* SrV2P4O14 (P-1), -1.5% uniaxial strain along [010]: DFT-PBEsol a-axis length 4.816 angstrom, lattice parameter b 7.014 angstrom, length of lattice vector c 7.911 angstrom, density 3.471 g/cc, average nearest-neighbor distance 1.613 angstrom, smallest first-neighbour distance of vanadium 1.932 angstrom
* tetragonal YNbO<sub>4</sub> (No. 115), under 5 GPa pressure: vdW-DF directionally averaged hole effective mass (harmonic mean) 1.368 mₑ
* tetragonal Cs<sub>2</sub>LiInCl<sub>6</sub> (No. 123), under biaxial strain of +0.8% in the (001) plane: DFT-PBEsol (001) out-of-plane strain -0.718 %
* alpha-AgGaO2 (R-3m): DFT-PBEsol incompressibility 156 GPa; vs measured: bulk modulus = 172 GPa (delafossite, powder, high-pressure X-ray diffraction)
* γ-TeO<sub>2</sub>, uniaxial strain ε = +0.8% along [100]: PET-OMAD-S+D3(BJ) (machine-learned potential) (remark: doubtful: it relaxed to a cell whose proportions differ from the given one's by over 8%) strain energy per atom 0.603 meV per atom, tension-positive uniaxial stress 1.723 GPa
* orthorhombic WC (No. 63): DFT-PBEsol volume per atom 11 A^3/atom; vs measured: WC (P-6m2): volume = 10.32 Å³/atom (diffraction)
* rhombohedral Bi<sub>2</sub>Se<sub>3</sub> (No. 166): DFT-HSE06 computed minimum direct band gap 0.560 eV; vs measured: band gap = 0.28 eV (tetradymite type)
* Li2Y (Fd-3m): DFT-PBE E<sub>f</sub> 0.1 eV/atom